{"formula": "BaScTe₂", "sg": "R3̄m, rhombohedral", "xc": "r2SCAN+rVV10", "Fermi-level DOS including spin-orbit effects [per eV per atom]": 0.60}
{"formula": "Br₃H₄NTl", "sg": "P1, triclinic", "xc": "r2SCAN+rVV10", "theoretical min. direct gap [eV]": 1.68, "theoretical Eg^SOC [eV]": 1.57}
{"formula": "Bi₃Mg", "sg": "Imm2, orthorhombic", "xc": "r2SCAN+rVV10", "ΔHf [eV per atom]": 0.02}
{"formula": "Mn₂Se₃", "sg": "R3̄m, rhombohedral", "xc": "r2SCAN+rVV10", "Im ε_inter at ħω = 3 eV": 6.0, "Im ε_inter at ħω = 5 eV": 5.3}
{"formula": "Br₂CdCl₂In₂", "sg": "C2/m, monoclinic", "xc": "r2SCAN+rVV10 shifted to the HSE06 gap", "n(589 nm, E ⊥ ab)": 2.24, "n (E ∥ b, λ = 589 nm)": 2.32, "RI at 589 nm (along a)": 2.39}
{"formula": "Ru₃(CO)₆Cl₆·8H₂O", "sg": "P1̄, triclinic", "observed": "volume = 13.11 Å³/atom (diffraction)", "xc": "r2SCAN+rVV10", "atomic volume [Å^3/atom]": 12.3}
{"formula": "Cl₄In₂Pb", "sg": "Pbam, orthorhombic", "xc": "HSE06", "theoretical energy band gap [eV]": 2.89}
{"formula": "Sc2Po3", "sg": "C2/m", "xc": "r2SCAN+rVV10", "atomic volume [Å^3/atom]": 31.9}
{"formula": "Br₆CoK₂", "sg": "R3̄m, rhombohedral", "xc": "r2SCAN+U+rVV10", "Bader partial charge averaged over K sites [e]": 0.87, "Bader partial charge averaged over Co sites [e]": 1.08, "Bader partial charge averaged over Br sites [e]": -0.47}
{"formula": "AlAu₆Pd", "sg": "Amm2, orthorhombic", "xc": "r2SCAN", "elastic modulus c44 [GPa]": 10.9, "elastic modulus c55 [GPa]": 39.8, "elastic modulus c66 [GPa]": 53.7}
{"formula": "AgCl₃NaRb", "sg": "P2₁/m, monoclinic", "xc": "r2SCAN+rVV10", "Bader partial charge averaged over Rb sites [e]": 0.86, "Bader partial charge averaged over Na sites [e]": 0.88, "Bader partial charge averaged over Ag sites [e]": 0.52, "Bader partial charge averaged over Cl sites [e]": -0.75}
{"formula": "LaCuZnIn", "sg": "F-43m", "xc": "r2SCAN", "Im ε_inter at ħω = 0.5 eV": 3.4, "Im ε_inter at ħω = 0.75 eV": 7.3, "Im ε_inter at ħω = 1 eV": 19, "Im ε_inter at ħω = 1.25 eV": 36, "Im ε_inter at ħω = 1.5 eV": 39, "Im ε_inter at ħω = 2 eV": 18}